First-principles data

Calculations on Cu₃V (Pm3̄m, cubic) with SCAN yield a formation energy of 0.16 eV per atom.
Calculations on Co₂GeS₄ (I4̄2m, tetragonal) with DFT-r2SCAN yield a computed smallest direct gap of 1.296 eV.
With MACE-MPA-0 (machine-learned potential), we obtain for V₂Nb₂GeSi (P4mm, tetragonal) a shear modulus (Hill average) of 66.19 GPa, a Young's modulus (Hill average) of 173.8 GPa, an elastic constant C11 of 203.4 GPa, an elastic constant C12 of 173.6 GPa, an elastic constant C13 of 84.95 GPa and an elastic constant C33 of 299.8 GPa.
With DFT-r2SCAN, we obtain for Zn₂HgCd₂S₅ (R3m, rhombohedral) a volume of 23.1 Å³ per atom.
Calculations on zircon-type lutetium orthovanadate (I4₁/amd, tetragonal) (uniaxial [001] strain of +2.4%) with DFT-PBEsol yield a volume of 12.8 Å³ per atom. In experiments on unstrained LuVO4 (I41/amd), the volume is 12.80 Å³/atom (298 K, diffraction).
With DFT-PBEsol, we obtain for Cs₂H₆GeO₆ (R3̄, rhombohedral) a static dielectric constant of 7.1.
With DFT-r2SCAN, we obtain for rutile germanium dioxide (+1.5% shear, axes [001] and [110]) a static dielectric constant of 12.9. When unstrained GeO2 (P42/mnm) is measured, the static permittivity is 14.5 (single crystal, in the basal plane, infrared reflectance).
With DFT-PBEsol, we obtain for Ca2AgCd (P4/mmm) (on the lattice of Ca2AgIn) a density of states within about 0.2 eV of the Fermi level of 0.777 states/eV per atom, a mean Fermi velocity of 5.188 10⁵ m/s, a Drude plasma energy (mean over directions) of 5.972 eV, a Drude plasma energy (in the basal plane) of 6.031 eV, a Drude plasma energy (along c) of 5.851 eV and a resistivity times mean free path, ρλ (mean over directions) of 10.07 10⁻¹⁶ Ω m².